Calculations on trigonal MnGa2S4 [P-3m1, #164] with DFT-LDA (remark: not the ground state) yield a magnetic moment of 0.69 Bohr magnetons per atom.
With HSE, we obtain for orthorhombic BaMn2NP [Cmcm, #63] (at 10 GPa) (remark: not the ground state; doubtful: the result may owe much to the strain of another method's geometry) a magnetic moment of 1.22 Bohr magnetons per atom.
With r²SCAN, we obtain for rhombohedral Cd6Co [R-3, #148] (remark: doubtful: the cell isn't fully relaxed) a magnetic moment of 0.24 Bohr magnetons per atom.
With GGA-PBEsol, we obtain for tetragonal FeCo4Ni4 [I4/mmm, #139] a magnetic moment of 1.28 Bohr magnetons per atom.
Calculations on hexagonal MnCo3 [P6_3/mmc, #194] (+2% biaxial strain in the (0001) plane) with r²SCAN-L yield a magnetic moment of 0.71 Bohr magnetons per atom. When unstrained Co0.75Mn0.25 (alloy, Fm-3m) is measured, the saturation moment per atom is 0.5 μB (magnetisation).
Calculations on SrCr2O5 [P21/m] (on the lattice of SrV2O5) with GGA-PBEsol yield a magnetic moment of 0.06 Bohr magnetons per atom.
With r²SCAN, we obtain for Cu2P2O7 [P21/c] a magnetic moment of 0.18 Bohr magnetons per atom.
With GGA-PBEsol, we obtain for rhombohedral FeCo5Pd [R3m, #160] (-2.4% uniaxial strain along [11-20], other dimensions held) a magnetic moment of 1.56 Bohr magnetons per atom.
With GGA-PBEsol, we obtain for trigonal BaFeRhO6 [P312, #149] (at 3 GPa) (remark: doubtful) a magnetic moment of 0.12 Bohr magnetons per atom.
With GGA-PBEsol, we obtain for cubic TaCo2 [Fd-3m, #227] (-4.5% uniaxial strain along [111], other dimensions held) a magnetic moment of 0.15 Bohr magnetons per atom.
With AM05+U+SOC, we obtain for rhombohedral TiRuO3 [R-3m, #166] a magnetic moment of 0.00 Bohr magnetons per atom.
With LDA (VWN), we obtain for tetragonal TbPdAl5 [P4/mmm, #123] a magnetic moment of 0.81 Bohr magnetons per atom.
With PBEsol+SOC, we obtain for tetragonal Y2Mn3NiSi4 [P-4m2, #115] a magnetic moment of 0.33 Bohr magnetons per atom.
Calculations on cubic MnHfF6 [Fm-3m, #225] (spins tetrahedral) with LDA+U yield a magnetic moment of 0.00 Bohr magnetons per atom.
Calculations on orthorhombic Fe5Ir [Cmmm, #65] (at 7.5 GPa) with r²SCAN-L yield a magnetic moment of 2.21 Bohr magnetons per atom.
With HSE, we obtain for RhCo3N [Pm-3m] a magnetic moment of 1.39 Bohr magnetons per atom.
With r²SCAN, we obtain for CoAg2Al2 [R3m] (spins ferromagnetic) a magnetic moment of 0.31 Bohr magnetons per atom.
With BEEF-vdW, we obtain for PbCrF6 [R-3m] a magnetic moment of 0.25 Bohr magnetons per atom.
Calculations on rhombohedral TaV2MoO6 [R3, #146] (+1.6% biaxial strain in the (0001) plane) with PBEsol+U (remark: doubtful: the cells may differ in a second way, such as a distortion that only some of them made, so their differences needn't come from the stated change) yield a magnetic moment of 0.50 Bohr magnetons per atom.
Calculations on monoclinic Cu2NiSnO4 [P2/m, #10] (spins up-up-down-down) with r²SCAN yield a magnetic moment of 0.00 Bohr magnetons per atom.
Calculations on triclinic CrWO4 [P-1, #2] with BLYP yield a magnetic moment of 0.50 Bohr magnetons per atom.
Calculations on Cs2LiCrH6 [P-3m1] (spins alternating (0001) planes) with vdW-DF2 yield a magnetic moment of 0.00 Bohr magnetons per atom.
With r²SCAN, we obtain for monoclinic Sr2CrNbO6 [C2/m, #12] (spins alternating (110) planes) a magnetic moment of 0.00 Bohr magnetons per atom.
With HSE06+D3(BJ), we obtain for trigonal Er2CCl2 [P-3m1, #164] a magnetic moment of 1.20 Bohr magnetons per atom.
With HSE, we obtain for tetragonal Co3Pt4Cu [P4/mmm, #123] a magnetic moment of 1.01 Bohr magnetons per atom.
With TASK, we obtain for CoPt6Ni5 [Cmmm] a magnetic moment of 0.77 Bohr magnetons per atom.
With GGA-PBEsol, we obtain for tetragonal FeCo4In5 [P4/mmm, #123] (+0.8% uniaxial strain along [110]) a magnetic moment of 0.34 Bohr magnetons per atom.
With mTASK, we obtain for orthorhombic Ir3Co5 [Pmm2, #25] a magnetic moment of 1.49 Bohr magnetons per atom.
Calculations on trigonal TlCdCrF6 [P312, #149] with rSCAN yield a magnetic moment of 0.33 Bohr magnetons per atom.
With GGA-PBEsol, we obtain for orthorhombic CoCu4In7 [Cmm2, #35] a magnetic moment of 0.09 Bohr magnetons per atom.
Calculations on tetragonal SrCrF4 [I4/mcm, #140] (spins alternating (101) planes) with TASK yield a magnetic moment of 0.00 Bohr magnetons per atom.
With HSE, we obtain for orthorhombic Fe2NiPtGe8 [Immm, #71] (on the lattice of Fe2CoNiGe8) a magnetic moment of 0.18 Bohr magnetons per atom.